First-principles data

the beryllium chromium fluoride Be4CrF11 (Pmna) was studied in r2SCAN+U+rVV10, where its calculated direct band gap equals 3.96 eV.
Mn(IO3)F (Pnma) was studied in DFT-r2SCAN, where its calculated direct band gap equals 2.14 eV.
Within DFT-HSE06, tribarium tungstate (R-3) is found to have a calculated direct band gap of 4.48 eV and a mass per unit volume of 6.80 g/cm³.
Within r2SCAN+U, K2Cr3Cl2F6 (P21/c) is found to have a calculated direct band gap of 2.15 eV.
Within DFT-HSE06, Be3HCl5 (C2/m) is found to have a calculated direct band gap of 7.51 eV.
When ZnIn2Te4 (I-4) is measured, the smallest direct gap is 1.87 eV (reflectivity) and the density is 5.82 g/cm³ (direct experimental density, not x-ray). zinc indium telluride (I-4) was studied in HSEsol, where its calculated direct band gap equals 1.71 eV, its mass per unit volume equals 5.82 g/cm³ and its formation energy ΔEcp relative to the most competing phases equals -17 meV atom⁻¹.
lanthanum metaborate (P1) was studied in DFT-r2SCAN, where its calculated direct band gap equals 4.98 eV.
the potassium gold selenide KAuSe2 (P4/mbm) was studied in DFT-HSE06, where its calculated direct band gap equals 1.82 eV.
Within r2SCAN+rVV10, KCuO2 (Cmcm) is found to have a calculated direct band gap of 1.66 eV.
Within DFT-r2SCAN, CsY2F7 (Cmmm) is found to have a calculated direct band gap of 7.60 eV.
Measurements on Ba2BiNbO6 (double perovskite, R-3) find a smallest direct gap of 3.24 eV (film, UV-vis transmission and reflection). Within DFT-HSE06, Ba2BiNbO6 (R-3) is found to have a calculated direct band gap of 3.14 eV.
CsB2F7 (P-1) was studied in r2SCAN0, where its calculated direct band gap equals 11.57 eV, its mass per unit volume equals 2.78 g/cm³ and its formation energy ΔEcp relative to the most competing phases equals -9 meV atom⁻¹.